{"compound": "CdZn₂Te₃ (cadmium zinc telluride)", "space_group": "Cc", "method": "r2SCAN+rVV10, without spin-orbit coupling, at 300 K", "m*_DOS,e [mₑ]": 0.11, "valence-band DOS effective mass [mₑ]": 1.35}
{"compound": "LaSb₂ (lanthanum antimonide)", "space_group": "Cmce", "system": "(100) facet", "method": "r2SCAN+rVV10", "vacuum work function [eV]": 3.97}
{"compound": "TlIn₂GaTe₄ (thallium indium gallium telluride)", "space_group": "I222", "method": "HSE06", "computed Eg [eV]": 0.53}
{"compound": "Ga7Al24AsN32", "space_group": "Cm", "method": "r2SCANh", "magnetic moment [μ_B/atom]": 0.00}
{"compound": "Li7W5O16", "space_group": "P-1", "method": "r2SCAN+U", "E_f [eV atom⁻¹]": -2.22}
{"compound": "Ag2 Hg1 S1 Se3 Sn1", "space_group": "Cm", "method": "r2SCAN+rVV10", "modulus of elasticity in shear [GPa]": 11, "Young's modulus (Y) [GPa]": 31}
{"compound": "Li2ZrTeO6", "space_group": "R3", "method": "HSE06", "computed Eg [eV]": 4.86, "experiment": "band gap = 4.06 eV"}
{"compound": "Nb₂PdTe₆ (niobium palladium telluride)", "space_group": "P3̄1m", "method": "r2SCAN+rVV10", "volume per atom [A^3/atom]": 27.8}
{"compound": "Li₂CeMnO₄ (lithium cerium manganese oxide)", "space_group": "I4̄m2", "system": "neutral manganese vacancy defect, under manganese-rich conditions", "method": "r2SCAN+U", "defect formation enthalpy ΔHf [eV]": 1.46}
{"compound": "ZrTa2C3", "space_group": "P-3m1", "system": "neutral C vacancy, C-rich", "method": "r2SCAN", "defect formation enthalpy ΔHf [eV]": 0.68}
{"compound": "Zr₂O (zirconium oxide)", "space_group": "Pbcn", "system": "(121) facet", "method": "the study of adsorption in HSE06+D4 (starting from r2SCAN's structures)", "HSE06+D4 adsorption energy of hydrogen [eV]": -1.40}
{"compound": "Y3MgN", "space_group": "Pm-3m", "system": "neutral N vacancy", "method": "r2SCAN", "net moment change per monovacancy (ΔM_vac) [μB]": 0.00}
{"compound": "Ba3Ga2O6", "space_group": "I4/mmm", "system": "gap: HSE06, wavelength: 589, thickness: 500", "method": "an independent-particle absorption spectrum (r2SCAN, shifted to HSE06's gap)", "computed optical absorption edge minus bandgap [eV]": 0.53, "index of refraction at 589 nm": 2.04, "589 nm birefringence": 0.079}
{"compound": "NaPt3B", "space_group": "P6/mmm", "method": "PBEsol", "volume per atom [A^3/atom]": 14.6, "experiment": "volume = 14.67 Å³/atom (diffraction)"}
{"compound": "Cd1 Cu16 Ge8 Hg7 S32", "space_group": "Cm", "method": "r2SCANh", "volume per atom [A^3/atom]": 19.9}
{"compound": "Dy4NiGa12", "space_group": "Im-3m", "method": "r2SCAN", "modulus of elasticity in shear [GPa]": 60, "Young's modulus (Y) [GPa]": 146}
{"compound": "Cd1 Ge8 Mn3 O4 S24 Sr8", "space_group": "I4̄", "method": "r2SCAN", "remark": "the magnetic order is undecided", "maximum on-site magnetic moment [μB]": 4.19, "saturation magnetisation μ_0M_s [T]": 0.05, "E(lowest non-FM order) − E(FM) [meV per magnetic atom]": -8}
{"compound": "LiNbWO₆ (lithium niobium tungsten oxide)", "space_group": "R3", "method": "r2SCAN", "magnetic moment [μ_B/atom]": 0.00}
{"compound": "Ga3 N1 O3(010) surface", "space_group": "Imm2", "method": "r2SCAN", "surface energy γ [J m⁻²]": 1.62}
{"compound": "Ho2RuIr3", "space_group": "P63/mmc", "method": "r2SCAN", "E_f [eV atom⁻¹]": -0.80}
{"compound": "Ni₃Si₄ (nickel silicide)", "space_group": "Pnma", "system": "(100) facet, spin-unpolarized", "method": "r2SCAN", "surface energy γ [J m⁻²]": 1.26}
{"compound": "Ca3SiO", "space_group": "Pnma", "system": "N on O's site", "method": "the study of a defect (r2SCAN, against HSE06's band edges)", "ΔHf of the defect at EF = E_VBM + Eg/2 in its most favorable growth limit [eV]": -0.46}
{"compound": "intermetallic Ti₂IrAl₃(202̄1) surface", "space_group": "P6₃/mmc", "method": "r2SCAN", "surface energy γ [J m⁻²]": 1.82}
{"compound": "Zr3Ti2Ga3", "space_group": "P63/mcm", "system": "(11-20) surface", "method": "r2SCAN", "surface energy γ [J m⁻²]": 2.04}
{"compound": "Mg7OsBe8Si16P32", "space_group": "P1", "method": "r2SCANh", "remark": "the magnetic order is undecided", "magnetic moment [μ_B/atom]": 0.03}
{"compound": "intermetallic PrMg₈Zn₄(310) surface", "space_group": "I4/mmm", "method": "r2SCAN", "surface energy γ [J m⁻²]": 1.00}
{"compound": "CrUO₄ (chromium uranium oxide)", "space_group": "Pbcn", "method": "HSE06", "E_f [eV atom⁻¹]": -3.09}
{"compound": "BaCaGa₄O₈ (barium calcium gallium oxide)", "space_group": "Imm2", "method": "r2SCAN", "shallow-donor binding energy in the hydrogenic effective-mass approximation [meV]": 59.6, "orbit radius of a donor electron in the hydrogenic model [Å]": 11.0, "effective static dielectric constant seen by a point charge": 11.2}
{"compound": "Ag2 Cd1 S3 Se1 Sn1(001) surface", "space_group": "Cm", "method": "r2SCAN+rVV10", "remark": "may be polar", "surface energy γ [J m⁻²]": 1.01}
{"compound": "Li9SrPd3", "space_group": "C2/m", "system": "(11-2) surface", "method": "r2SCAN+rVV10", "vacuum work function [eV]": 2.76}
{"compound": "AgMg2GaS4", "space_group": "I-42m", "method": "DD-r2SCANH with spin-orbit coupling", "offset of the lowest direct gap above the band gap computed with DD-r²SCANH [eV]": 0.07}
{"compound": "eta-carbide Mo₃Mn₃C", "method": "r2SCAN", "maximum on-site magnetic moment [μB]": 3.10, "saturation magnetisation μ_0M_s [T]": 0.37, "abs((N_↑ − N_↓)/(N_↑ + N_↓)) at EF [%]": 14}